Simulation summary

HSE06 gives Sc3InS6 (space group R3) a calculated min. direct gap of 2.83 eV.
HSE06 gives C5H3NI2 (space group Fmm2) a calculated min. direct gap of 4.39 eV and a calculated band gap including spin-orbit coupling of 3.84 eV.
r2SCAN+rVV10 gives Sr2SnO4 (space group P42/ncm) a calculated min. direct gap of 3.67 eV. When Sr2SnO4 (Cmce) is measured, the optical gap is 4.6 eV (roughly, at an unstated temperature, by optical absorption).
r2SCAN+rVV10 gives BiSbTe3 (space group R3m) a calculated min. direct gap of 0.49 eV.